Calculated properties

* AgBi5Se8 [F-43m]: r²SCAN+rVV10 volume 31.1 Å³/atom
* hexagonal SnP2O7 [P63/m]: r²SCAN+rVV10 volume 13.5 Å³/atom [measured: SnP2O7 (Pa-3): volume 14.04 Å³/atom (diffraction)]
* orthorhombic Sc4O3N2 [Cmcm]: DFT-r2SCAN volume 11.3 Å³/atom
* monoclinic Pt2Ni3Co [C2/m]: DFT-r2SCAN volume 12.6 Å³/atom
* rhombohedral Pb2Nb4C3 [R-3m]: DFT-r2SCAN volume 16.5 Å³/atom
* triclinic Ti2ZrSr2O8 [P1]: DFT-r2SCAN volume 12.6 Å³/atom
* CuNbO3 [C2/c]: DFT-r2SCAN volume 14.4 Å³/atom [measured: CuNbO3 (C2/m): volume 13.54 Å³/atom (diffraction)]
* rhombohedral TiZr3N4 [R-3m]: DFT-r2SCAN volume 11.4 Å³/atom
* rhombohedral TaHfN3 [R-3]: DFT-r2SCAN volume 12.0 Å³/atom
* orthorhombic NbTa3K4O12 [Amm2]: DFT-r2SCAN volume 12.8 Å³/atom
* tetragonal Os7Re2Ti8Si2 [I4/mmm]: DFT-r2SCAN volume 14.4 Å³/atom
* Ir3Te2Se6 [R-3]: DFT-r2SCAN volume 21.6 Å³/atom
* triclinic V7Ni8Sr2Ba2SiO32 [P1]: r²SCAN+U volume 11.9 Å³/atom
* monoclinic W3TeS5 [Cm]: r²SCAN+rVV10 volume 19.6 Å³/atom
* tetragonal Re2Ca2NaCsO10 [P4/nmm]: DFT-PBEsol volume 17.7 Å³/atom
* K2YHfAu4 [P4/mmm]: DFT-PBEsol volume 24.9 Å³/atom
* orthorhombic Au4Pt23Mg7 [Cmmm]: DFT-r2SCAN volume 15.5 Å³/atom
* rhombohedral Ba5P3 [R-3m], spin polarization neglected: r²SCAN+rVV10 volume 45.8 Å³/atom
* trigonal Al5GaSb6 [P31m]: DFT-r2SCAN volume 29.4 Å³/atom
* hexagonal W4PdS8 [P63mc]: DFT-r2SCAN volume 18.8 Å³/atom
* Ag24(NO4)(AsO4)7 [I23]: DFT-HSE06 volume 14.6 Å³/atom
* monoclinic Mo4Au2S9 [P21]: HSE06+D3 volume 18.0 Å³/atom
* BaAu2O4 [I41/a]: DFT-r2SCAN volume 15.4 Å³/atom [measured: volume 15.14 Å³/atom (diffraction)]
* tetragonal RaBaO4 [P4/nmm]: r²SCAN+rVV10 volume 17.1 Å³/atom